Calculated properties

compound, space group, case, experiment, theory, remark, ω_max(Γ) [cm^-1]
MgNi₂O₃, P-3m1, -2% isotropic strain within the (0001) plane, -, rigid-ion Morse (force field), without LO-TO splitting, 737
chalcopyrite silver indium disulfide, I-42d, -1% isotropic strain within the (110) plane, -, SevenNet-l3i5 (machine-learned potential), without LO-TO splitting, 300
Fe₂CoPt₃Ni₂, Pmmm, -, -, EAM (force field), without LO-TO splitting, 265
ordered Hf₁.₅Zr₀.₅N, Amm2, -, -, PET-OMAD-S (machine-learned potential), without LO-TO splitting, 546
Al₃P₂As, P3m1, -, -, PET-MAD-S 1.6 (machine-learned potential), without LO-TO splitting, 440
trigonal Te, P3221, -, highest zone-centre phonon = 142 cm⁻¹ (Raman), rev-vdW-DF2, without LO-TO splitting, 125
CoCu, P-6m2, -, -, PBE, without LO-TO splitting, 256
Sb₂SSeI₂, Pmn2₁, -, -, MACE-MPA-0+D3(BJ) (machine-learned potential), without LO-TO splitting, 289
MgHF, F-43m, -, -, PBEsol, without LO-TO splitting, 1012
TiTaRuCu, F-43m, under 6 GPa pressure, -, r2SCAN, without LO-TO splitting, 244
KMgP, P4/nmm, -4.5% isotropic strain within the (110) plane, -, r2SCAN, without LO-TO splitting, 361
zinc-blende mercury(II) selenide, -, "ε_biax = +2.4% in the (111) plane, all other strains zero", unstrained HgSe (F-43m): highest zone-centre phonon = 132 cm⁻¹ (far-infrared reflectivity), PBEsol, without LO-TO splitting, 114